compound & space group & system & theory & remark & result & measured \\
\hline
orthorhombic ordered Mg$_{0.5}$Zn$_{0.5}$F$_2$ & Cmmm & - & GLLB-SC & - & electron band mass 0.60 m_0 & - \\
monoclinic ordered AlSe$_{0.625}$S$_{0.375}$ & Pm & +0.8% (001) biaxial strain & optB88-vdW & - & electron band mass 0.48 m_0 & - \\
trigonal WVSeTe$_3$ & P3m1 & - & rev-vdW-DF2 & - & total magnetic moment per atom 0.1 μB per atom & - \\
cubic Eu$_3$CoO$_4$ & Pm$\bar{3}$m & - & MACE-MPA-0 (machine-learned potential) & without LO-TO splitting & highest optical phonon frequency at Γ 309 cm-1 & - \\
hexagonal TiS & P$\bar{6}$m2 & - & MACE-MPA-0 (machine-learned potential) & - & mean atomic volume 15 Å3/atom & TiS (R-3m): volume = 14.86 Å³/atom (diffraction) \\
LuVB4 & Pbam & - & PBE & - & total magnetic moment per atom 0.0 μB per atom & - \\
fluorite-type Al$_2$Cu & - & +3% (001) biaxial strain & EAM (force field) & - & strain energy per atom 27.72 meV atom⁻¹; average of the two in-plane principal stresses (tension taken as positive) 8.987 GPa & - \\
InGa3C3 & P-6m2 & - & PW91 & - & electronic density of states near the Fermi level (within about 0.2 eV) 0.284 states/eV per atom & - \\
Li & Fm-3m & - & PET-OMat-S (machine-learned potential) & - & mean atomic volume 20 Å3/atom & volume = 21.35 Å³/atom (diffraction) \\
orthorhombic Mo$_3$NbN$_4$ & Cmmm & - & PET-OMAD-S (machine-learned potential) & - & mean atomic volume 10 Å3/atom & - \\
tetragonal GaN$_5$O$_{14}$ & I$\bar{4}$ & +3% (001) biaxial strain & r2SCAN+D3(BJ) & - & a 9.463 Å; c 5.616 Å; crystallographic density D$_x$ 2.402 g/cc; mean nearest-neighbor separation 1.267 Å; shortest Ga nearest-neighbour distance 1.877 Å; longest Ga bond length in the first coordination shell 1.877 Å & unstrained GaN5O14 (I-4): a = 9.277, c = 6.115 Å (single crystal, 298 K, single-crystal X-ray diffraction) \\
monoclinic Ti$_4$VCrC$_4$ & C2/m & -3.6% (001) biaxial strain & LDA & - & a 14.34 Å; b 2.858 Å; c 4.942 Å; crystallographic density D$_x$ 5.654 g/cc; mean nearest-neighbor separation 2.018 Å; shortest C nearest-neighbour distance 2.016 Å & - \\
cubic MoCo$_3$ & Pm$\bar{3}$m & - & PET-OMat-S (machine-learned potential) & - & VRH shear modulus G 120.0 GPa; VRH-averaged elastic modulus E 308.4 GPa; elastic stiffness constant C$_{11}$ 346.6 GPa; elastic stiffness constant C$_{12}$ 185.4 GPa; elastic stiffness constant C$_{44}$ 156.7 GPa; Poisson's ratio (Voigt–Reuss–Hill average) 0.285 & - \\
hexagonal ordered Ta$_{0.25}$Nb$_{0.75}$C & P$\bar{6}$m2 & +2.4% biaxial (0001) strain at constant perpendicular cell length & PBE & doubtful & electronic density of states near the Fermi level (within about 0.2 eV) 0.487 states/eV per atom; strain energy per atom 24.96 meV atom⁻¹ & - \\
tetragonal Pb$_2$FeNbO$_6$ & P4/mmm & -1% uniaxial strain parallel to [001] & SevenNet-0 (machine-learned potential) & not the ground state & strain energy per atom 0.703 meV atom⁻¹; longitudinal stress in uniaxial tension (+) or compression (−) -1.701 GPa & - \\
AgAlO2 & R-3m & - & mBJ & doubtful & direction-averaged hole mass m$_h$ (harmonic mean) 1.438 m_0 & - \\
monoclinic Pd$_4$Au$_3$Ag & C2/m & - & EAM (force field) & - & VRH shear modulus G 37.42 GPa; VRH-averaged elastic modulus E 104.5 GPa; Poisson's ratio (Voigt–Reuss–Hill average) 0.397; longitudinal wave velocity of the polycrystalline aggregate 3.843 km s⁻¹; shear sound speed (polycrystalline) 1.591 km s⁻¹; Θ$_D$ (elastic) 213.7 K & - \\
tetragonal K$_2$HgSnI$_6$ & P4/mmm & - & PBE & - & crystallographic density D$_x$ 4.179 g/cc; mean nearest-neighbor separation 3.248 Å; a 6.100 Å; c 12.38 Å; average nearest-neighbor distance at the 2-coordinate I site 3.065 Å & - \\
ScGe$_2$SbS$_5$ & - & 2D sheet & HSE06 & - & calculated band gap 1.2 eV & - \\
rhombohedral LiMnO$_2$ & R3m & - & PBE & not the ground state & electronic density of states near the Fermi level (within about 0.2 eV) 0.691 states/eV per atom; average Fermi velocity 1.415 10⁵ m/s; degree of spin polarisation around E$_F$ 81.30 %; maximum local spin moment 3.665 μ_B & LiMnO2 (Pmmn): ordered moment = 3.69 μB (for Mn, at 11 K, by neutron diffraction, on a powder) \\
orthorhombic Sr$_3$Ca$_3$Au$_2$Hg$_2$ & Amm2 & - & PBE+D3 & - & calculated band gap 0.0 eV & - \\
trigonal Gd$_2$O$_2$Se & P$\bar{3}$m1 & -1.2% uniaxial strain parallel to [0001] & PBE & - & mean atomic volume 18 Å3/atom & unstrained Gd2O2Se (P-3m1): volume = 17.81 Å³/atom (diffraction) \\
hexagonal CuMnP & P$\bar{6}$2m & - & PBE & doubtful: it includes the strain energy of another functional's geometry & formation energy -0.1 eV/atom & - \\
trigonal C$_3$Si$_5$ & P3m1 & - & PBE & - & formation energy 0.6 eV/atom & - \\